[r²SCAN+rVV10] Cd2AsI (space group I-42d), (100) surface: γ_surf = 0.42 J/m^2
[optB86b-vdW] BaBiAu2Te2 (space group P-3m1): net magnetization = 0.00 μB/atom
[DFT-r2SCAN] Ir3LaB2 (space group P6/mmm): ρ_calc = 14.69 g cm⁻³, formation energy with respect to competing phases = 41 meV per atom, cohesive energy = 6.99 eV per atom, DOS(EF) = 0.32 per eV per atom
[DFT-r2SCAN] Cu2TlS2 (space group I4/mmm): line resistivity at 8 nm linewidth and 300 K (square cross-section, r2SCAN) = 49.0 uOhm cm
[DFT-HSE06] ZnCd2HgSe4 (space group P-42m): computed minimum vertical gap between the valence and conduction bands = 1.18 eV
[DFT-PBEsol] Ti2WRe (space group Fm-3m): computed energy gap = 0.00 eV
[strained cells' stresses (r²SCAN)] Au3LuO6 (space group C2/m), temperature: 900, bands: hse06, carriers: electrons, doping: 19: input longitudinal modulus for the AMSET calculation = 157 GPa
[DFT-r2SCAN] LiInSi (space group F-43m): ρ_calc = 4.12 g cm⁻³, formation energy with respect to competing phases = 38 meV per atom, cohesive energy = 3.09 eV per atom
[DFT-r2SCAN] RbCrTiV2O8 (space group Cm): net magnetization = 0.00 μB/atom
[r²SCAN+rVV10] LaIn14As (space group P4/mmm): formation energy per atom = -0.20 eV per atom
[r²SCAN+rVV10] CdZnSe2 (space group I-42d): ρ_calc = 5.53 g cm⁻³, formation energy with respect to competing phases = 4 meV per atom, cohesive energy = 2.88 eV per atom
[DFT-r2SCAN] DyTaN2Se (space group P3m1): atomic volume = 15.6 Å³/atom
[r²SCAN+D4] copper ditelluride (space group P-3m1): atomic volume = 23.3 Å³/atom
[G0W0 from r²SCAN] strontium carbodiimide (space group C2/m): computed minimum direct gap minus fundamental gap from G0W0, excluding exciton binding = 0.64 eV
[DFT-PBEsol] Zr4CN3 (space group I4/mmm): ρ_calc = 7.23 g cm⁻³, formation energy with respect to competing phases = -2 meV per atom, DOS(EF) = 0.30 per eV per atom
[Boltzmann equation in r²SCAN+U] vanadium(II) oxide (space group Cmcm), temperature: 300 (remark: without scattering by spins): average lattice thermal conductivity at room temperature (r2SCAN+U) = 35.3 W/m-K, κ_lat along the lowest-conductivity axis (T = 300 K, BTE, r²SCAN+U) = 31.58 W/m-K, κ_lat anisotropy ratio (max/min) at room temperature from BTE calculations using r2SCAN with a Hubbard U correction = 1.29
[DFT-r2SCAN] Zn13K (space group Fm-3c): ρ_calc = 6.59 g cm⁻³, formation energy with respect to competing phases = -47 meV per atom, cohesive energy = 1.53 eV per atom, DOS(EF) = 0.12 per eV per atom
[r²SCAN+rVV10] Sb(BO3)(TeO3) (space group P-1): atomic volume = 12.9 Å³/atom
[r²SCAN+U] V4Ta2O9 (space group P-3c1): formation energy per atom = -2.69 eV per atom
[DD-RSH-CAM with spin-orbit coupling] beta-NaFeO2-type zinc germanium dinitride: computed energy gap = 3.81 eV [observed: band gap = 3.4 eV (beta-NaFeO2-type orthorhombic, powder, UV-vis diffuse reflectance)]
[DFT-HSE06] ZnK4SeS2 (space group P21): atomic volume = 30.1 Å³/atom
[Boltzmann equation in the hybrid HSE06] zinc-blende ZnS (space group F-43m), temperature: 300: orientation-averaged phonon thermal conductivity at room temperature calculated with the HSE06 hybrid functional = 35.5 W/m-K, smallest eigenvalue of κ_lat (HSE06, phonon BTE, T = 300 K) = 35.46 W/m-K, anisotropy factor κ_lat(max)/κ_lat(min) at room temperature from the BTE with the HSE06 hybrid functional = 1.00, average phonon linewidth-to-frequency ratio at room temperature from the Boltzmann transport equation with HSE06 = 1.93 %, coherence fraction κC/κL at room temperature (HSE06, BTE) = 1.01 % [observed: thermal conductivity = 0.264 W/(cm K) (zincblende, 273 K)]
[DFT-r2SCAN] Nb9V (space group R-3m): atomic volume = 17.7 Å³/atom
[DFT-r2SCAN] Al2AgNa5F12 (space group R3): ρ_calc = 3.50 g cm⁻³, cohesive energy = 4.50 eV per atom
[DFT-r2SCAN] TlBiSe2 (space group Fd-3m): ρ_calc = 7.94 g cm⁻³, formation energy with respect to competing phases = 13 meV per atom, cohesive energy = 2.85 eV per atom
[Boltzmann equation in the hybrid HSE06] MgZn3Ti4O12 (space group R3), temperature: 300: orientation-averaged phonon thermal conductivity at room temperature calculated with the HSE06 hybrid functional = 4.5 W/m-K, smallest eigenvalue of κ_lat (HSE06, phonon BTE, T = 300 K) = 4.40 W/m-K, anisotropy factor κ_lat(max)/κ_lat(min) at room temperature from the BTE with the HSE06 hybrid functional = 1.10, average phonon linewidth-to-frequency ratio at room temperature from the Boltzmann transport equation with HSE06 = 3.14 %, coherence fraction κC/κL at room temperature (HSE06, BTE) = 18.98 %
[DFT-HSE06] SnZn2SeSCl4 (space group Pmm2): computed energy gap = 1.84 eV
[r²SCAN+rVV10] Bi2HgAgBa3K (space group Pmm2), (011) facet: γ_surf = 0.49 J/m^2
[r²SCAN+rVV10] Zr7ScN8 (space group P-6m2): ρ_calc = 6.93 g cm⁻³, formation energy with respect to competing phases = 85 meV per atom, cohesive energy = 7.27 eV per atom, DOS(EF) = 0.21 per eV per atom
[r²SCAN+U] RhAu2FeO4 (space group R-3m): maximum atomic magnetic moment μ_max = 3.99 μ_B, magnetization = 0.00 T, lowest energy among non-FM spin configurations, referenced to FM = -10 meV per magnetic atom
[Meep, on r²SCAN] Ga2Pd7O10 (space group P2/m), gap: HSE06, wavelength: 227, period: 118, width: 35, height: 176: wire-grid polarisation extinction ratio for 227 nm light = 41.8 dB, wire-grid polarizer transmittance at 227 nm = 27 %
[DFT-r2SCAN] AlBS3 (space group Cmc21): atomic volume = 20.4 Å³/atom